Compound; Symmetry; System; measured; Method; Remark; Result
indium gallium tungsten oxide In3Ga3WO12; #146; under biaxial strain of +2% in the (0001) plane, other dimensions fixed; -; DFT-LDA; -; calculated band gap 1.6 eV
Cd2Cl3Hg2I5; #25; (001) plane strained biaxially by +3%; -; rSCAN; -; harmonic mean of the directional hole effective masses 0.967 m_e
Al2NP; #156; -; -; HSE06+D3(BJ); -; calculated min. direct gap 0.227 eV
intermetallic TiNbRu2; #123; -2.25% axial strain in the [110] direction; -; DFT (PBE); -; "N(E) within ~0.2 eV of E_F 0.828 states/eV per atom; Fermi-surface average of v_F 3.487 10⁵ m/s; E_strain 5.457 meV per atom; tension-positive uniaxial stress -4.691 GPa"
MgSnN2 (magnesium tin nitride); #122; -; -; PET-OMAD-S+D3(BJ) (machine-learned potential); -; formation enthalpy -0.5 eV atom⁻¹
PbSi5C6; P3m1; -; -; MACE-MPA-0 (machine-learned potential); -; elastic stiffness coefficient c44 96.48 GPa
Mg14CuCoO16; P4/mmm; -4.5% biaxial strain in the (001) plane, other dimensions held; -; DFT (PBE); doubtful: a reported test of magnetic order or of stability may not show what is said of it; net magnetic moment μ 0.0 μ_B/atom
Ga4AlPAs4; R3m; -1% biaxial strain in the (0001) plane; -; DFT (PBEsol); -; atomic volume 22 Å³ per atom
tin zirconium titanium oxide Sn2ZrTiO6; #99; -; -; PBE0; -; calculated min. direct gap 3.766 eV
InAuP2; P-4m2; -; -; PBE+D3; -; "N(E) within ~0.2 eV of E_F 0.230 states/eV per atom; Fermi-surface average of v_F 6.096 10⁵ m/s"
lutetium zirconium telluride Lu3ZrTe4; #221; -; -; DFT (PBE); -; N(E) within ~0.2 eV of E_F 0.841 states/eV per atom
wurtzite aluminum nitride; #186; (10-10) plane strained biaxially by +1.6%; unstrained AlN (P63mc): volume = 10.43 Å³/atom (diffraction); DFT-LDA; -; atomic volume 10 Å³ per atom
Pb2TiSnO6; P4/mmm; -; -; DFT (PBE); -; "lowest zone-center optical phonon frequency (negative if imaginary) -241.3 cm^-1; ε_∞ (isotropic average) 7.143"
cubic strontium hafnate; #221; -; -; vdW-DF; -; lowest zone-center optical phonon frequency (negative if imaginary) 38.78 cm^-1
SnS2 (tin disulfide); #194; -; -; PBE+D3(BJ); -; E − E(P63mc) 277.2 meV per atom
D019 SnV3; -; -; -; r2SCAN meta-GGA; -; N(E) within ~0.2 eV of E_F 1.120 states/eV per atom
intermetallic MnFe3; #10; -; -; PET-OMat-S (machine-learned potential); -; formation enthalpy 0.1 eV atom⁻¹
ordered Hf0.5Zr0.5N; #166; (0001) plane strained biaxially by -0.75%; -; PET-OMAD-S (machine-learned potential); -; "E_strain 1.525 meV per atom; average in-plane stress (tensile positive) -2.823 GPa"
intermetallic In2Bi; #191; -; -; RPBE+SOC; -; atomic volume 32 Å³ per atom
alpha-nickel(II) sulfide; #194; under biaxial strain of +2.4% in the (11-20) plane, other dimensions fixed; -; DFT (PBEsol); doubtful; Fermi-surface average of v_F 3.323 10⁵ m/s
trigonal Te; P3221; +2.4% uniaxial strain along [0001]; -; DFT (PBE); -; lowest zone-center optical phonon frequency (negative if imaginary) 78.78 cm^-1
AsBInP; #31; -; -; DFT (PBEsol); -; lowest zone-center optical phonon frequency (negative if imaginary) 49.87 cm^-1
Cr3Si (trichromium silicide); #225; -; -; DFT (PBE); doubtful; "N(E) within ~0.2 eV of E_F 0.721 states/eV per atom; Fermi-surface average of v_F 2.542 10⁵ m/s; spin polarization near E_F -31.34 %; maximum atom-resolved spin moment 1.384 μB"
Zn3SeTe2; C2221; -; -; MACE-MPA-0 (machine-learned potential); -; bulk elastic modulus 48 GPa
CsOSeTi; #25; -; -; DFT-LDA; -; formation enthalpy -1.8 eV atom⁻¹
cubic lead hafnate; -; -; PbHfO3 (perovskite, Pbam): band gap = 3.4 eV (optical measurement); HSE06 hybrid DFT; -; calculated band gap 3.5 eV
ordered Mg0.75Cd0.25F2; #12; -; -; DFT (PBE); -; formation enthalpy -3.2 eV atom⁻¹
ordered Zr0.4Ti0.6N; #12; -; -; DFT (PBEsol); -; N(E) within ~0.2 eV of E_F 0.399 states/eV per atom
Ga6AlAs7; R3m; +3% uniaxial strain along [1-100]; -; PET-OMAD-S (machine-learned potential); -; "E_strain 6.218 meV per atom; tension-positive uniaxial stress 2.906 GPa"
ordered ZrS1.5Te0.5; #156; -; -; optB88-vdW; -; formation enthalpy -1.6 eV atom⁻¹
Ba2OI2; Cmmm; -; -; HSE06 hybrid DFT; -; calculated min. direct gap 3.671 eV
CdS; P63mc; -; CdS (hexagonal, P63mc): static permittivity = 8.9 (single crystal); DFT (PBEsol); doubtful; static dielectric constant 10